DFT results

At the DFT (PBEsol) level, Sn2Si3C2Ge3 (R3m) (remark: doubtful: it includes the strain energy of another functional's geometry) shows a ΔH_f of 0.41 eV per atom.
According to PET-MAD-S 1.6 (machine-learned potential), Ag4Al5Cu (P-6m2, No. 187) (+2.25% shear, axes [11-20] and [0001]) has a total energy per atom referenced to zero strain of 0.765 meV per atom and a shearing stress of 0.682 GPa.
At the optB88-vdW level, BGaP2 (P-3m1, No. 164) (keeping the AlBP2 lattice) shows a DOS within ~0.2 eV of E_F of 0.296 states/eV per atom.
According to PBE+D3, Bi2Cd3Cl8S2 (C2/m, No. 12) has a lowest zone-center optical phonon frequency (negative if imaginary) of -26.00 1/cm.
According to optB86b-vdW, WC-type NNb (P-6m2, No. 187) has a calculated bandgap energy of 0.00 eV. Measurements on NNb (phase not stated) find a band gap of 0 eV (a metal, no gap).
According to PET-MAD-S 1.6 (machine-learned potential), oP10-B4Fe (under biaxial strain of -1.6% in the (100) plane) has a total energy per atom referenced to zero strain of 6.974 meV per atom and a mean in-plane normal stress in the tension-positive convention of -10.14 GPa.
According to HSE06@PBE, fluorite-type O2Si has a calculated minimum vertical band gap of 3.581 eV. As measured, O2Si (P42/mnm) has an optical gap of 8.75 eV (single crystal, 290 K, optical absorption threshold).
At the SCAN level, Al5As7B2 (R3m, No. 160) shows a calculated minimum vertical band gap of 0.683 eV.
At the DFT (PBE) level, RuIr (P4/mmm) (+2.25% biaxial strain in the (001) plane) shows a lowest zone-center optical phonon frequency (negative if imaginary) of 138.7 1/cm.
At the DFT (PBE) level, As2GaIn (Amm2, No. 38) shows a bulk modulus K of 53 GPa.
According to PW91, BaCaNb2O6 (P4/mmm) (+1.5% biaxial strain in the (110) plane) has a calculated bandgap energy of 0.00 eV.
At the PBE+D3(BJ) level, CuAlCl2Br2 (Cm) shows a calculated density of 3.825 g/cm^3, an average nearest-neighbor distance of 2.395 Å, a unit cell dimension a of 12.05 Å, a lattice constant b of 3.576 Å, a cell parameter along the c axis of 6.552 Å and a β angle of the conventional unit cell of 98.91 deg.